Simulation summary

We ran PBE+D3(BJ) on a sheet of Bi₄S₃Te₃ and found that its calculated bandgap is 0.5 eV.
We ran DFT-r2SCAN on a sheet of titanium tin tantalum selenide TiSnTaSe₆ (using the TiSnTaS₆ cell parameters) and found that its calculated bandgap is 0.0 eV.
We ran HSE06+D4 on rock-salt RbI in Fm-3m and found that its calculated bandgap is 4.8 eV. Experiment gives it a band gap of 6.1 eV (rocksalt).
We ran GW (G0W0@PBEsol) on SnGe₃O₈ in P2, #3 and found that its calculated bandgap is 3.4 eV.
When B2 IrAl in Pm-3m, #221 (at 6 GPa) is calculated with revTPSS, the calculated bandgap is 0.0 eV.
We ran DFT-r2SCAN on CsMnCl₃ (cesium manganese chloride) in R3m, #160 and found that its calculated bandgap is 2.9 eV.
When PdSeS in P21/c (-2.4% biaxial strain in the (010) plane) is calculated with B3LYP, the calculated bandgap is 1.8 eV. As measured, unstrained PdSeS (alloy, Pbca) has a band gap of 0.65 eV.
We ran HSE06@PBE on Hf4S7Se in P3m1 (-1.5% biaxial strain in the (0001) plane) and found that its calculated bandgap is 1.4 eV.
When the lithium manganese arsenide LiMnAs in P4/nmm, #129 (uniaxial ε_[110] = +2%, ε⊥ = 0) is calculated with DFT-PBEsol, the calculated bandgap is 0.0 eV.
When ZrGe₂SiO₈ in C2, #5 is calculated with DFT-PBEsol, the calculated bandgap is 4.4 eV.
We ran PBE0@PBE on Si₃Ge₃N₈ in Pm, #6 (+1.2% (001) biaxial strain) and found that its calculated bandgap is 5.1 eV.
When TiSiO₄ (titanium orthosilicate) in F-43m, #216 (at 1.5 GPa) is calculated with DFT-HSE06, the calculated bandgap is 6.0 eV.
When Mg2LaTe3F in P-6m2 (+0.8% biaxial strain in the (0001) plane) is calculated with DFT-PBEsol, the calculated bandgap is 1.4 eV.
We ran HSE06@PBE on Zn₂SnSiO₆ in R3, #146 (+3% biaxial strain parallel to (11-20), zero out-of-plane strain) and found that its calculated bandgap is 3.3 eV.
When 3R-tungsten disulfide in R3m, #160 (-1% (10-10) biaxial strain) is calculated with GW (G0W0@PBE), the calculated bandgap is 1.3 eV. As measured, unstrained WS2 (3R, R3m) has an optical gap of 2.07 eV.
When SnGeTe₂ in R3m, #160 (+1% (0001) biaxial strain) is calculated with DFT-PBE, the calculated bandgap is 0.3 eV.
When the lithium tantalum niobium oxide Li₂TaNbO₆ in P4/mmm, #123 is calculated with DFT-PBE, the calculated bandgap is 1.7 eV.
When NbWSSe₃ in P3m1, #156 (+1% (0001) biaxial strain) is calculated with vdW-DF, the calculated bandgap is 0.0 eV.
We ran HSE06@PBE on CsCl-type cesium auride and found that its calculated bandgap is 1.2 eV. When it is measured, the optical gap is 2.6 eV (optical absorption).
When θ-Al2O3 in C2/m is calculated with DFT-PBEsol, the calculated bandgap is 4.5 eV. Experiment gives Al2O3 (C2/m) a band gap of 7.4 eV (θ).
When a sheet of Hf₂SnS₃Se₃ (biaxially strained in plane by -1.5%) is calculated with HSE06@PBE, the calculated bandgap is 1.2 eV.
We ran DFT-HSE06 on WMoSSe₃ in P3m1, #156 and found that its calculated bandgap is 1.2 eV.
We ran DFT-HSE06 on cubic perovskite ScLaO3 in Pm-3m and found that its calculated bandgap is 4.2 eV. Experimentally, ScLaO3 (Pnma) has a band gap of 6.0 eV (onset of optical conductivity).
When the cobalt indium telluride Co₃In₂Te₂ in R-3m, #166 is calculated with DFT (LDA), the calculated bandgap is 0.0 eV.
When Cd₅Se₂Te₃ in I-4m2, #119 is calculated with DFT-HSE06, the calculated bandgap is 1.3 eV. Experiment gives CdSe0.4Te0.6 (alloy) a band gap of 1.32 eV (minimum of gap versus composition).
When NaYGe₂O₆ in P4/mmm, #123 (at 16 GPa) is calculated with DFT (LDA), the calculated bandgap is 1.9 eV.
We ran DFT-PBE on CuCo2Ni3 in C2/m and found that its calculated bandgap is 0.0 eV.
When the indium lithium selenide InLi₃Se₂ in Cmme, #67 (at 1.5 GPa) is calculated with mBJ, the calculated bandgap is 0.0 eV.
We ran DFT-HSE06 on the scandium aluminum nitride Sc₂AlN₃ in Immm, #71 (+6.75% [001]/[100] shear strain) and found that its calculated bandgap is 1.5 eV.
We ran DFT-HSE06 on a sheet of ScSb3Se2Te4 (+4.8% uniaxial strain in its plane, at right angles to a shortest lattice vector, other dimensions held) and found that its calculated bandgap is 1.2 eV.
We ran DFT-PBE on Nb₂CN in P3m1, #156 (-1.5% (0001) biaxial strain) and found that its calculated bandgap is 0.0 eV.
We ran DFT-r2SCAN on Mo3Si5C8 in P3m1 (+1% biaxial strain in the (10-10) plane) and found that its calculated bandgap is 0.0 eV.